Zn2As2O7 (C2/c): theory against experiment

Volume
- calculated, HSE06: 12.42 Å³/atom
- calculated, r2SCAN: 12.24 Å³/atom
- expt.: 12.13 Å³/atom (240 K, diffraction)